Computed values

The (10-10) surface of HfTa2C3 (space group P-3m1) (8.3 Å film) was studied in DFT (PBEsol), where its WF equals 4.52 eV.
a (010)-oriented orthorhombic indium(II) selenide surface (space group Pnnm, no. 58) (11.1-Å-thick slab) was studied in PBE+D3(BJ), where its WF equals 4.13 eV. Experimentally, InSe (R3m) has a work function of 4.5 eV ((001) face, XPS secondary-electron cutoff).
a (100)-oriented monoclinic TiMo$_{5}$ surface (space group P2/m, no. 10) (10.9-Å-thick slab) was studied in DFT (PBE), where its WF equals 3.86 eV.
Within DFT (PBE), a sheet of TiSnS2Se2 (space group C2/m) (2 layers) is found to have a WF of 5.90 eV.